Calculated properties

1. Ta2CN [P4/mmm]: r²SCAN volume 10.8 Å³/atom
2. Ti5Si3 [P6_3/mcm]: r²SCAN volume 15.3 Å³/atom [expt.: volume = 15.57 Å³/atom (diffraction)]
3. ordered HfGe0.5Si0.5As [P-4m2]: r²SCAN volume 18.0 Å³/atom
4. Cd4Si2O7F2 [P2_1/c]: HSE06 volume 13.2 Å³/atom
5. TiV4MoO9 [P3]: HSE06 volume 10.3 Å³/atom
6. PmCd2F7 [P63/mmc]: r2SCAN+rVV10 volume 12.9 Å³/atom
7. TaCoB [Pnma]: r²SCAN volume 10.8 Å³/atom
8. Li27O13 [Fm-3m], no spin: r²SCAN volume 8.2 Å³/atom
9. TaMn2 [Fd-3m]: r²SCAN volume 13.8 Å³/atom [expt.: TaMn2 (P63/mmc): volume = 13.26 Å³/atom (diffraction)]
10. TiSi2O6 [C2/c]: r²SCAN volume 11.6 Å³/atom
11. CrZr31O15N33 [P1]: r²SCAN volume 13.0 Å³/atom
12. beta-InSe: r2SCAN+rVV10 volume 29.4 Å³/atom